When tetragonal CuZrY4 (P4/mmm, No. 123) is calculated with r2SCAN+SOC, the formation energy is 0.0 eV atom⁻¹.
When trigonal Al2CuPt3Y2 (P3m1, No. 156) is calculated with TM (remark: doubtful: it includes the strain energy of another functional's geometry), the formation energy is -0.9 eV atom⁻¹.
We ran DFT-PBEsol on monoclinic Ga3GeCN3 (Pm, No. 6) (4.5 GPa) and found that its lowest optical-branch frequency at the BZ center (negative for an imaginary mode) is 136.1 cm-1, its orientationally averaged electronic relative permittivity εr,∞ is 6.283 and its static refractive index n(0) averaged over directions is 2.507.
We ran GFN1-xTB (tight binding) on orthorhombic Ga4InP3As2 (Imm2, No. 44) and found that its lowest optical-branch frequency at the BZ center (negative for an imaginary mode) is 55.75 cm-1.
When Fr2MoCuI6 (Fm-3m) is calculated with B1WC (remark: not the ground state), the magnetization M is 0.3 μB/atom.
When rhombohedral Zn4Be4S5Se3 (R3m, No. 160) is calculated with HISS, the calculated minimum direct energy gap is 3.738 eV.
We ran DFT-PBEsol on tetragonal Y2GeS (I-42d, No. 122) (fixed In2GeS cell) (remark: without LO-TO splitting) and found that its highest optical phonon frequency at Γ is 322 cm-1.
Experimentally, CrS (P63/mmc) has a volume of 14.81 Å³/atom (diffraction). When hexagonal CrS (P6_3/mmc, No. 194) is calculated with DFT-PBEsol (remark: not the ground state), the atomic volume is 13 Å³/atom.
We ran HISS on MnZn3Te4 (P-42m) and found that its magnetization M is 0.0 μB/atom.
We ran r2SCAN+rVV10 on rhombohedral InScSb2S6 (R3m, No. 160) (under biaxial strain of +1.5% in the (0001) plane) and found that its lowest optical-branch frequency at the BZ center (negative for an imaginary mode) is 19.37 cm-1.
We ran DFT-PBEsol on MgCd3S4 (P3m1) and found that its atomic volume is 24 Å³/atom.
When tetragonal CdZnCa8Ba2 (I4/mmm, No. 139) is calculated with DFT (r2SCAN), the calculated band gap Eg is 0.0 eV.
We ran hybrid DFT (HSE06) on trigonal Au2Ca2PSb (P3m1, No. 156) (3 GPa) and found that its electronic DOS in a window of about ±0.2 eV centered on the Fermi energy is 0.037 states/eV per atom.
We ran PET-OMat-S (machine-learned potential) on orthorhombic IrSiGe (Pmn2_1, No. 31) and found that its atomic volume is 17 Å³/atom.
When trigonal InSiS3 (P-31m, No. 162) is calculated with r2SCAN+D4 (remark: without LO-TO splitting), the highest optical phonon frequency at Γ is 590 cm-1.
When cubic Ta2LiKO6 (Fm-3m, No. 225) is calculated with SevenNet-l3i5 (machine-learned potential), the Hill shear modulus is 107.1 GPa, the VRH Young's modulus is 270.7 GPa, the ω_max(Γ) of the simulation cell is 919.4 cm-1, the Hill-averaged Poisson ratio is 0.264, the longitudinal wave velocity of the polycrystalline aggregate is 7.137 km s⁻¹ and the vt (polycrystal) is 4.041 km s⁻¹.